DFT results

| formula | space group | case | method | calculated bandgap [eV] | experimental value |
|---|---|---|---|---|---|
| RbSc₂F₇ | Cmmm, orthorhombic | - | r²SCAN | 6.48 | - |
| NaKPdH₂ | I4mm, tetragonal | - | HSE06 | 0.65 | - |
| TiSi₄C₅ | R3m, rhombohedral | - | r²SCAN | 1.27 | - |
| InAlSe₂Te | Cm, monoclinic | -1.6% equibiaxial strain in (001) | r²SCAN+rVV10 | 0.00 | - |
| Sr₆TiO₈ | Fm3̄m, cubic | - | r²SCAN | 3.73 | - |
| Fe6AlGaSi4 | I4/mmm | +3% uniaxial strain along [001] | LDA (VWN) | 0.00 | - |
| Pb₂CuS₃ | Immm, orthorhombic | - | r²SCAN+SOC | 0.00 | - |
| LiNbS₃ | Amm2, orthorhombic | - | optB88-vdW | 0.25 | - |
| HgZn₃Se₄ | R3m, rhombohedral | - | HSE06 | 1.16 | - |
| In2Au2Ag | P-3m1 | - | LDA | 0.00 | - |
| LaGaOSe₂ | Aem2, orthorhombic | - | PBE0 | 2.77 | - |
| YAlO₃ (yttrium orthoaluminate) | Imma, orthorhombic | uniaxial strain ∥ [100]: -2% | PBEsol | 4.37 | - |
| Ga₂STe₂ | Imm2, orthorhombic | - | M11 | 6.65 | - |
| AgAlO2 | Pna21 | +2.4% shear strain between [001] and [010] | r²SCAN | 1.27 | unstrained AgAlO2 (Pna21): band gap = 2.83 eV |
| WTiSi2C4 | P3m1 | - | HSE06 | 0.00 | - |
| In₃Ga₂AlN₆ | P3m1, trigonal | - | HSE12s | 1.37 | - |
| Ti2W3 | R-3m | +1% biaxial strain in the (0001) plane | LDA | 0.00 | - |
| Pb₃Si₅ | Pmm2, orthorhombic | - | r²SCAN+rVV10 | 0.00 | - |
| Sr2LiO2Br | R-3m | - | r²SCAN | 3.46 | - |
| MgY₂F₈ | C2/m, monoclinic | uniaxial strain ∥ [010]: +1.5% | revPBE0 | 10.48 | - |
| MgSc₃O | Pm3̄m, cubic | - | HSE12 | 0.00 | - |
| RbMgTlF₄ | I4mm, tetragonal | -1.2% equibiaxial strain in (001) | HSE06 | 5.26 | - |
| ε-Ag₃Sn | Pmmn, orthorhombic | -2% equibiaxial strain in (001) | LAK | 0.00 | unstrained Ag3Sn (Pmmn): band gap = 0 eV (a metal, no gap) |
| Ti₂MoAl₂ | Amm2, orthorhombic | - | HSE06 | 0.00 | - |
| hexagonal Na3P | P63/mmc | - | HSE06 | 1.10 | - |
| Hf₆NiAl₂ | P6̄2m, hexagonal | - | HSE12s | 0.00 | - |
| InN (indium nitride) | F4̄3m, cubic | P = 5 GPa | HSE06 | 0.66 | InN (zincblende, F-43m) at ambient pressure: band gap = 0.61 eV (direct) |
| Ti₂AuAg₃ | P4mm, tetragonal | - | PBEsol+DMFT | 0.00 | - |
| NbS₂F₂ | P1̄, triclinic | - | DD-RSH-CAM | 3.54 | - |
| LuMoO4Br | P-1 | +1.6% uniaxial strain along [001] | HSE06 | 3.27 | - |
| HgGaBr₄ | P1̄, triclinic | - | r²SCAN+D3(BJ) | 2.78 | - |
| BaTiP₂S₈ | P3̄, trigonal | +3% equibiaxial strain in (0001) | HSE06 | 1.56 | - |